Calculations on Cd2WNbN4 in P-6m2 (pressure: 2.5 GPa) with DFT-PBEsol yield a theoretical band gap of 0.0 eV. With TPSS, we obtain for MgO in Pm-3m (pressure: 4 GPa) a theoretical band gap of 2.7 eV. Experimentally, MgO (Fm-3m) at ambient pressure has a band gap of 7.6 eV. With DFT-PBEsol, we obtain for Co2CuSi2 in R3m a theoretical band gap of 0.0 eV. With DFT-r2SCAN, we obtain for Sr2GeO2Te2 in C2/m (pressure: 3 GPa) a theoretical band gap of 0.9 eV. With DFT-r2SCAN, we obtain for Ni5Mn2Sb in I4/mmm a theoretical band gap of 0.0 eV. With LAK, we obtain for In2Ga2Se3S in Fmm2 a theoretical band gap of 0.3 eV. With evGW0@r2SCAN, we obtain for Ga2SbP in Pmc2_1 a theoretical band gap of 1.0 eV. With PBEsol+DMFT, we obtain for VZnBi in I4/mmm a theoretical band gap of 0.0 eV. With rMS-RPBEl, we obtain for Fe4PdAl5 in P4/mmm a theoretical band gap of 0.0 eV. With DFT-HSE06, we obtain for stannite Cu2CdSnS4 a theoretical band gap of 1.2 eV. In experiments on it, the band gap is 1.29 eV (stannite, direct). With DFT-HSE06, we obtain for CaBi2TiO6 in R3 (pressure: 16 GPa) a theoretical band gap of 3.8 eV. Calculations on MnP-type PdSn (ε_[100] = +1.5%, uniaxial) with vdW-DF2 yield a theoretical band gap of 0.0 eV. As measured, unstrained PdSn (B31, Pnma) has a band gap of 0 eV (a metal, no gap). With B3PW91, we obtain for TeOBr4 in I4/m (on the lattice of WOBr4) a theoretical band gap of 1.3 eV. Calculations on BiOF in R-3m (on the lattice of HoOF) with DFT-HSE06 yield a theoretical band gap of 3.9 eV. Experimentally, unstrained BiOF (P4/nmm) has a band gap of 3.64 eV. Calculations on Bi3S4 in R-3m (+0.8% equibiaxial strain in (0001)) with HSE06+D3(BJ) yield a theoretical band gap of 0.0 eV. Calculations on Sr2BiNbO6 in C2/m (at the lattice parameters of Ba2BiNbO6) with DD-RSH-CAM yield a theoretical band gap of 3.7 eV. Calculations on Sn3Ge12Pb in P3m1 (+0.5% uniaxial strain along [11-20]) with DFT-PBEsol yield a theoretical band gap of 0.0 eV. Calculations on AuSnSb in F-43m with sX-LDA yield a theoretical band gap of 0.0 eV. Calculations on HfPd7 in Fm-3m (at 6 GPa) with DFT-HSE06 yield a theoretical band gap of 0.0 eV. With SCAN, we obtain for Sc2SbS in R-3m (at the lattice parameters of Sc2BiS) a theoretical band gap of 0.0 eV. With revPBE0, we obtain for SrAu2GeS4 in I222 a theoretical band gap of 2.2 eV. With HSE06@PBE, we obtain for RbYS2 in R-3m ([11-20], [0001] shear strain component = +2.4%) a theoretical band gap of 3.4 eV. Experiment gives RbYS2 (R-3m) a band gap of 4.04 eV (doped, band edge in photoluminescence excitation). With DFT (LDA), we obtain for W6PtAl in Pm-3 a theoretical band gap of 0.0 eV. Calculations on CsMnO2 in Fd-3m with DFT-HSE06 yield a theoretical band gap of 0.0 eV. Calculations on CoPtNi3Al3 in Amm2 (+0.5% biaxial strain in the (010) plane) with BEEF-vdW yield a theoretical band gap of 0.0 eV. Calculations on Sc2Si3Ge in Pm with r2SCAN+SOC yield a theoretical band gap of 0.0 eV. With DFT-r2SCAN, we obtain for TiPt4Cu in F-43m (at the lattice parameters of TiCo4Cu) a theoretical band gap of 0.0 eV. With DFT (LDA), we obtain for C14H8Fe2N6O4S4 in P-1 (pressure: 4 GPa) a theoretical band gap of 0.7 eV. With DFT-r2SCAN, we obtain for CoNi4Au3 in Cmmm a theoretical band gap of 0.0 eV. With r2SCAN+D3(BJ), we obtain for C10H18 in P2_1/c a theoretical band gap of 6.6 eV. Calculations on Sc6PBi5 in C2/m with DFT-HSE06 yield a theoretical band gap of 0.0 eV. With DFT-r2SCAN, we obtain for Zr2PtNiSi4 in Cmc2_1 (+2.25% biaxial strain in (001), no Poisson relaxation) a theoretical band gap of 0.0 eV.